According to r2SCAN+U, Cu9Mg8Fe3Sb4O27 (P321) has a bulk modulus K of 142 GPa.
At the r²SCAN level, Al3F17Sn2 (#15) shows a bulk modulus K of 48 GPa.
At the r²SCAN level, CuGa2 (Fm-3m) shows a bulk modulus K of 92 GPa.
At the r2SCAN+D4 level, Bi2Se3 (C2/m) shows a bulk modulus K of 26 GPa. Measurements on Bi2Se3 (R-3m) find a bulk modulus of 32.9 GPa (powder, equation-of-state fit).